Computed values

compound & space group & theory & remark & heat of formation [eV/atom] & observed \\
\hline
Al$_4$CO$_4$ & Cmc2$_1$, #36 & r2SCAN meta-GGA & - & -2.6 & formation enthalpy -2.652 eV/atom (powder, 298.15 K, vapour pressure measurements) \\
YRhAu$_2$ & I-4m2, #119 & DFT-LDA & doubtful: it includes the strain energy of another functional's geometry & -0.6 & - \\